1. Mn3B4 (space group Immm), under 16 GPa pressure: PBEsol volume 7.3 Å³ per atom [experiment: Mn3B4 (Immm) at ambient pressure: volume = 8.24 Å³/atom (diffraction)]
2. C10H10O4S2 (space group P-1), under 8 GPa pressure: HSE06+BSE (remark: doubtful: the result may have an error that comes from the set-up or the analysis) energy of the lowest bright exciton 3.105 eV
3. KTlCdHfS4 (space group I222): HSE06+BSE refractive index at 589 nm with excitons 2.703
4. Al5N2P2Bi (space group I-4m2): PBEsol formation energy -0.49 eV per atom
5. InBPSb (space group P3m1): PBEsol volume 21.5 Å³ per atom
6. TiCo2Zn3 (space group Cmmm): PBEsol+DMFT largest lasting moment of a d shell in the paramagnet 0.441 μB, largest instantaneous moment of a d shell 1.687 μB, mass enhancement of the quasiparticles 1.742
7. NaAg3TiTe4 (space group P-43m): TASK calculated band gap 1.53 eV
8. Ru4Co2MnNi (space group Amm2): N12 (remark: doubtful) density of states within about 0.2 eV of the Fermi level 1.399 states/eV per atom, spin polarisation near the Fermi level 7.15 %, largest spin moment on one atom 1.680 μB
9. Au3Hg2In3Se8 (space group P-4): PBEsol volume 27.5 Å³ per atom
10. Cu4P2O9 (space group Pnma), at the lattice parameters of Ni4P2O9: r2SCAN largest spin moment on one atom 0.732 μB
11. Rh3Te4 (space group C2/m), at the lattice parameters of Ti3Te4: LDA calculated band gap 0.00 eV [experiment: unstrained Rh3Te4 (Cr3S4 type, C2/m): band gap = 0 eV (metallic, no gap)]
12. C16H24Cl4CuN2 (space group C2): optB86b-vdW+U net magnetic moment 0.02 μB per atom
13. BaScTi2O6 (space group P4/mmm): TASK net magnetic moment 0.08 μB per atom
14. Hf3W (space group Immm): TPSS density of states within about 0.2 eV of the Fermi level 0.964 states/eV per atom, mean Fermi velocity 3.605 10⁵ m/s
15. antiperovskite La3InN (space group Pm-3m), (001)-plane biaxial strain: +4.5%: r2SCAN density 6.264 g/cm³, mean distance to the nearest neighbour 2.812 Å, shortest distance from La to its first shell of neighbours 2.508 Å, longest distance from La to its first shell of neighbours 2.685 Å, strain normal to the (001) plane -2.359 % [experiment: unstrained La3InN (cubic, Pm-3m): density = 6.821 g/cm³ (calculated from X-ray lattice parameter)]
16. TaSi7C3Ge5 (space group R3m): PBEsol density of states within about 0.4 eV of the Fermi level 0.245 states/eV per atom
17. C12H36Cl12O6S6Tc3 (space group P-1), under 3 GPa pressure: vdW-DF-cx net magnetic moment 0.12 μB per atom
18. Al7N2P2As3 (space group Cm), at the lattice parameters of Ga7N2P2As3: r²SCAN+rVV10 (remark: doubtful) mean electron effective mass 0.41 electron masses
19. Sc3Cu4 (space group I4/mmm), (001)-plane biaxial strain: +0.8%: SevenNet-0 (machine-learned potential) volume 16.6 Å³ per atom
20. Cu3N (space group Pm-3m), +1.6% biaxial strain parallel to (110), zero out-of-plane strain: r²SCAN+D3(BJ)-ATM energy relative to the unstrained cell 6.036 meV/atom, mean in-plane stress, positive in tension 4.323 GPa
21. ZnTi2O4 (space group Fd-3m): PBEsol+DMFT largest lasting moment of a d shell in the paramagnet 0.375 μB, largest instantaneous moment of a d shell 1.346 μB, mass enhancement of the quasiparticles 1.680
22. Mg2ZrTiIr2Zn2 (space group P-4m2): PBEsol density of states within about 0.2 eV of the Fermi level 0.710 states/eV per atom, shear modulus (Hill average) 50.42 GPa, Young's modulus (Hill average) 135.3 GPa, elastic constant C11 227.6 GPa, elastic constant C12 71.91 GPa, elastic constant C13 125.9 GPa
23. Ru2Co3PtAl6 (space group P4/mmm): PET-OMat-S (machine-learned potential) bulk modulus 178 GPa
24. Bi2TaAsO8 (space group P2/c): SevenNet-l3i5+D3(BJ) (machine-learned potential) volume 15.1 Å³ per atom